With PBE, we obtain for B2MnO6Zr [R-3] a magnetic moment of 0.50 μB per atom.

Experimentally, HfSi (Pnma) has a volume of 16.97 Å³/atom (diffraction). With PBE, we obtain for HfSi (hafnium monosilicide) [Cmmm] an average volume per atom of 17.7 Å³ per atom.